First-principles data

NbMo2CrO6 [R3, no. 146]
functional: MS1
computed bandgap energy: 0.0 eV

HfPbO4 [Pmmm]
functional: r2SCAN
computed bandgap energy: 0.7 eV

ordered Hf0.5Ti0.5Li [P4mm, no. 99], at the lattice parameters of HfTiAg2
functional: HSE12s
computed bandgap energy: 0.0 eV

Ga2B2AsPSb2 [C2, no. 5]
functional: B3PW91
computed bandgap energy: 1.3 eV

Ti3In [I4/mmm, no. 139], uniaxial ε_[001] = +2%, ε_⊥ = 0
functional: HSE06
computed bandgap energy: 0.0 eV

magnesium wolframate (MgWO4) [C2/c, no. 15]
functional: r2SCAN+rVV10
computed bandgap energy: 4.2 eV
lab value: MgWO4 (P2/c): optical gap = 4.17 eV (at an unstated temperature, by ultraviolet–visible spectroscopy, on a sample made by solid-state reaction)

Be2Sn2BiSb3 [C2, no. 5]
functional: HSE06
computed bandgap energy: 0.5 eV

In3Te4 [R-3m, no. 166], under uniaxial strain of +0.75% in the [1-100] direction
functional: rVV10
computed bandgap energy: 0.0 eV

KRhSe2 [R-3m, no. 166]
functional: mBJ
computed bandgap energy: 1.5 eV

YIr [P63/mmc, no. 194], at the lattice parameters of LaIr
functional: HISS
computed bandgap energy: 0.0 eV

ErLuV2O8 [I-4, no. 82]
functional: PBEsol
computed bandgap energy: 0.6 eV
lab value: Lu0.5Er0.5VO4 (alloy, I41/amd): band gap = 3.68 eV (diffuse reflectance)

NbGe [P63/mmc]
functional: HISS+SOC
computed bandgap energy: 0.0 eV

PbMgSnHgTe4 [P2/m]
functional: r2SCAN
computed bandgap energy: 0.0 eV

PdIn2 [I4/mcm], -1.6% biaxial strain in the (100) plane
functional: HSE06
computed bandgap energy: 0.0 eV

hexagonal cadmium(II) selenide, under biaxial strain of -1% in the (10-10) plane
functional: B1WC
computed bandgap energy: 1.5 eV
lab value: unstrained CdSe (wurtzite, P63mc): band gap = 1.73 eV (at Γ)

Mg2ZrTiO6 [C2/m]
functional: PBEsol
computed bandgap energy: 2.3 eV

Rb2SeCl6 [Fm-3m, no. 225]
functional: LDA
computed bandgap energy: 2.2 eV

In3Al2N2P3 [R3m, no. 160], under uniaxial strain of +1.2% in the [1-100] direction
functional: N12-SX
computed bandgap energy: 0.0 eV

A15 Nb3In
functional: HSE06
computed bandgap energy: 0.0 eV
lab value: band gap = 0 eV (a metal, no gap)

Hf2AlSiGe [Cm]
functional: HSE06
computed bandgap energy: 0.0 eV

MgInAlTe4 [I-4, no. 82]
functional: HSE06
computed bandgap energy: 2.4 eV

Sr2IrCuC [P4/mmm]
functional: HSE06
computed bandgap energy: 0.0 eV

K2LiScI2Br4 [I4/m, no. 87], under biaxial strain of -0.75% in the (110) plane
functional: DD-r2SCANH
computed bandgap energy: 5.4 eV

Ti2InC [P63/mmc], +1.2% biaxial strain in the (10-10) plane
functional: PBEsol+DMFT
computed bandgap energy: 0.0 eV
lab value: unstrained Ti2InC (P63/mmc): band gap = 0 eV (a metal, no gap)